Calculated properties

Task: estimate the DFT-PBEsol result for TiMo3 (Fm-3m).
Answer: DOS within ~0.2 eV of EF 0.778 states/eV per atom and Fermi velocity averaged over the Fermi surface 5.736 10⁵ m/s

Q: What does hybrid DFT (HSE06) give for SiGe (P-3m1) (-1.5% (0001) biaxial strain)?
A: The computed E_gap is 0.67 eV.
In the lab, Si0.5Ge0.5 (alloy, amorphous) shows an optical gap of 1.45 eV (film, hydrogenated a-Si,Ge:H, about 50 at.% Ge, glow discharge, Tauc plot).

Task: estimate the GFN1-xTB (tight binding) result for GaAl3PAs3 (Cm).
Answer: average volume per atom 22.0 Å3/atom

Q: What does r2SCAN+D3(BJ) give for FrScTe2 (P6_3/mmc)?
A: The average electron effective mass is 0.57 m_0.

Task: estimate the DFT (r2SCAN) result for Hf2GeN4 (P-3m1) (remark: doubtful).
Answer: heat of formation -0.89 eV per atom

Q: What does DFT-PBEsol give for FeSi-type RuGe (+2.25% (111) biaxial strain) (remark: without LO-TO splitting)?
A: The ω_max(Γ) is 300 cm⁻¹.

Task: estimate the hybrid DFT (HSE06) result for Mg2ZrIn (P4/mmm).
Answer: minimum optical phonon frequency ω_min at the Γ point (imaginary modes negative) 83.77 cm⁻¹

Task: estimate the hybrid DFT (HSE06) result for GaAl2As2Sb (P3m1).
Answer: C13 32.71 GPa, C33 136.5 GPa, C44 35.38 GPa, Hill-averaged Poisson ratio 0.248, empirically estimated Vickers hardness 6.018 GPa and longitudinal sound velocity vl (polycrystalline) 5.210 km s⁻¹

Q: What does optPBE-vdW give for NbRh3 (Pm-3m)?
A: The average volume per atom is 14.8 Å3/atom.
In the lab, it shows a volume of 14.34 Å³/atom (diffraction).

Q: What does DFT (r2SCAN) give for GaAlBP3 (Imm2)?
A: The average electron effective mass is 0.35 m_0.

Q: What does DFT (r2SCAN) give for ZrTiNbPd (Cmm2)?
A: The DOS within ~0.4 eV of EF is 0.915 states/eV per atom and the highest zone-center phonon frequency of the computed cell is 251.6 cm⁻¹.

Q: What does hybrid DFT (HSE06) give for Cr2NiPtN (P4/mmm)?
A: The net magnetic moment μ is 1.58 μ_B/atom.

Q: What does mBJ give for ZnInPS (R3m)?
A: The hole effective mass mh* harmonically averaged over directions is 0.342 m_0.

Q: What does DFT (r2SCAN) give for Cr3FeAl4 (P4/mmm) (remark: not the ground state)?
A: The minimum optical phonon frequency ω_min at the Γ point (imaginary modes negative) is 119.3 cm⁻¹.

Task: estimate the hybrid DFT (HSE06) result for CaAl2As2 (R-3m).
Answer: computed lowest direct bandgap 1.593 eV

Q: What does r2SCAN+rVV10 give for Zr2VN3 (C2/m)?
A: The DOS within ~0.4 eV of EF is 0.321 states/eV per atom, the spin polarization around the Fermi energy is 24.41 % and the maximum site-projected spin moment is 1.940 μ_B.

Q: What does rVV10 give for In2Te5 (C2/m)?
A: The average volume per atom is 35.6 Å3/atom.
Experiment gives In2Te5 (C2/c) a volume of 35.19 Å³/atom (diffraction).

Q: What does HSE06+D3 give for ZrS2Br2 (C2/m) (+2% (001) biaxial strain) (remark: without LO-TO splitting)?
A: The ω_max(Γ) is 575 cm⁻¹.

Q: What does hybrid DFT (HSE06) give for MgNb2Ni3 (P4/mmm) (on the lattice of MgNb2Ir3)?
A: The minimum optical phonon frequency ω_min at the Γ point (imaginary modes negative) is 69.41 cm⁻¹.

Task: estimate the vdW-DF-cx result for ZrTaSnTe6 (P3m1).
Answer: DOS within ~0.2 eV of EF 0.540 states/eV per atom

Task: estimate the DFT-PBEsol result for Al3GaS2Te4 (P1).
Answer: heat of formation -0.53 eV per atom

Task: estimate the DFT (r2SCAN) result for LaY2In3 (P4/mmm).
Answer: DOS within ~0.2 eV of EF 0.487 states/eV per atom

Q: What does hybrid DFT (HSE06) give for CsCu3S2 (C2/m)?
A: The computed lowest direct bandgap is 1.730 eV.

Q: What does hybrid DFT (HSE06) give for fcc Cu?
A: The DOS within ~0.2 eV of EF is 0.224 states/eV per atom and the Fermi velocity averaged over the Fermi surface is 14.53 10⁵ m/s.